{"formula": "rhombohedral perovskite lanthanum cobaltite", "case": "pH: 7", "xc": "a Pourbaix diagram (r²SCAN, with tabulated energies of ions and oxides)", "mole fraction of constituent elements other than O and H leached or evolved as gas at 1.23 V, pH 7 [%]": 50, "volume of O-bearing solid corrosion products normalized to the volume of material consumed (pH 7, 1.23 V)": 0.5}